PBE+D3(BJ) run on WMoS3Se (space group P3m1) finished: ΔEf = -0.9 eV atom⁻¹
PBE run on PtSnS2Se2, sheet, -1.2% in-plane biaxial strain (remark: doubtful: the result may have an error that comes from the set-up or the analysis) finished: me* = 0.47 m0
PET-OMat-S (machine-learned potential) run on rock-salt SiC (space group Fm-3m), uniaxial strain ε = +1.2% along [111] finished: cell volume per atom = 8 Å3/atom; vs observed: unstrained SiC (R3m): volume = 10.36 Å³/atom (diffraction)
PBEsol run on SnTiSr2O6 (space group Fm-3m), uniaxial strain ε = +3% along [110] finished: calculated minimum direct band gap = 3.048 eV
r2SCAN run on Al2NP (space group P3m1) finished: cell volume per atom = 15 Å3/atom
PET-OMAD-S (machine-learned potential) run on SnGeSi2O8 (space group P1), +2.4% biaxial strain in the (001) plane, other dimensions held finished: strain energy per atom = 1.789 meV atom⁻¹, direction-averaged in-plane stress σip (positive for tension) = 0.758 GPa
PBE run on Ti3V3C2N4 (space group C2/m), -2.4% biaxial strain in the (001) plane finished: a-axis lattice constant = 9.666 Å, unit cell dimension b = 2.904 Å, unit-cell edge length c = 8.424 Å, crystal density = 5.777 g/cm3, ⟨dNN⟩ = 2.032 Å, d_min(Ti–first shell) = 2.062 Å
GFN1-xTB (tight binding) run on ordered Sn0.25Si0.75C (space group P-43m), uniaxial strain ε = +0.5% along [111] finished: cell volume per atom = 12 Å3/atom
LDA run on WHfN (space group P31m) finished: cell volume per atom = 13 Å3/atom
r2SCAN run on beta-Si3N4 finished: calculated Eg = 4.9 eV; vs observed: Si3N4 (amorphous): band gap = 5.0 eV (298 K)
PW91 run on CsCl-type AgSc finished: density of states N(E) averaged over approximately EF ± 0.2 eV = 0.849 states/eV per atom
MACE-MPA-0 (machine-learned potential) run on V2Ta3N5 (space group Amm2) finished: G_VRH = 134.7 GPa, VRH Young's modulus = 355.3 GPa, νH = 0.319, speed of sound (longitudinal, polycrystalline) = 6.575 km s⁻¹, transverse wave speed cT in a polycrystalline solid = 3.390 km s⁻¹, ΘD (elastic) = 522.4 K
PBE run on ZnAg3 (space group Cmmm) finished: ΘD (elastic) = 220.7 K
r2SCAN run on FeSi-type RuSi (space group P213) finished: G_VRH = 112.5 GPa, VRH Young's modulus = 288.9 GPa, elastic stiffness constant C11 = 322.9 GPa, elastic stiffness constant C12 = 173.4 GPa, elastic stiffness constant C44 = 147.9 GPa
MACE-MPA-0 (machine-learned potential) run on Nb2TaCrN4 (space group R-3m) finished: lowest zone-center optical phonon frequency (negative if imaginary) = -37.67 cm^-1
PBEsol run on Fe4Co2PtNi (space group Amm2), -3.6% uniaxial strain along [100], other dimensions held finished: calculated Eg = 0.0 eV
PBEsol run on NbMo2CrN4 (space group P2/m), +1.5% uniaxial strain along [100] finished: cell volume per atom = 10 Å3/atom
PBEsol run on Ni4FeYSe8 (space group F-43m), at a pressure of 6 GPa finished: magnetization M = 0.1 μB per atom
GLLB-SC run on TiZrN2O (space group Cm), at a pressure of 5 GPa finished: calculated minimum direct band gap = 2.853 eV
PBEsol run on Ni5CoSi2Ge (space group Amm2) finished: cell volume per atom = 11 Å3/atom
MACE-MPA-0 (machine-learned potential) run on Zn6CdO7 (space group Imm2), +0.8% biaxial strain parallel to (010) finished: strain energy per atom = 0.955 meV atom⁻¹, direction-averaged in-plane stress σip (positive for tension) = 1.472 GPa
TPSS run on Ti2LaNaO6 (space group P4/mmm) (remark: doubtful: it includes the strain energy of another functional's geometry) finished: ΔEf = -3.1 eV atom⁻¹
LAK run on AlGaSc2N4 (space group P3m1) finished: mh* (harmonic average over directions) = 3.528 m0
PBE run on Na2CrFeF6 (space group C2/m) finished: ΔEf = -2.3 eV atom⁻¹